Co₂FeSi (P4/mmm) by PBEsol+SOC => calculated bandgap 0.00 eV
Ag₃SiTe₄ (Pmn2₁) by SevenNet-l3i5 (machine-learned potential) => cell volume per atom 31.4 Å³/atom
CrN (I4/mmm), -3% axial strain in the [100] direction by HSE06 => maximum local spin moment 2.668 μB; vs measured: unstrained CrN (orthorhombic, Pnma): ordered moment 2.4 μB (for Cr)
Sn4Si3 (R3m), +1% biaxial strain in the (0001) plane by PET-OMat-S (machine-learned potential) => strain energy per atom 1.696 meV atom⁻¹, mean in-plane stress σ_∥ (positive = tensile) 0.943 GPa
tetragonal AgGaS₂ by HSE06 => cell volume per atom 21.7 Å³/atom; vs measured: volume 21.30 Å³/atom (diffraction)
Ag₂BaCuF₈ (I4̄) by HSE06 => maximum local spin moment 0.799 μB
Fe₃Mn₂NiPt₂ (Pmm2), 3 GPa by SevenNet-0 (machine-learned potential) (remark: not the ground state; doubtful: it relaxed to a cell whose proportions differ from the given one's by over 8%) => cell volume per atom 12.3 Å³/atom
GaH₅Na₂ (P4/mmm) by PBEsol => ΔE_f -0.02 eV/atom
NbS₂ (P6̄m2), 4 GPa by rev-vdW-DF2 => near-Fermi-level density of states (DOS, window half-width ≈ 0.2 eV) 0.889 states/eV per atom, mean Fermi velocity ⟨v_F⟩ 2.626 10⁵ m/s
Cu₂GeHgS₂SeTe (Cm) by LDA => near-Fermi-level density of states (DOS, window half-width ≈ 0.2 eV) 0.087 states/eV per atom
CCuNTe (P6₃mc) by LDA => cell volume per atom 21.7 Å³/atom
C₇H₅IO₂ (P2₁), 4.5 GPa by DD-r2SCANH => calculated bandgap 3.16 eV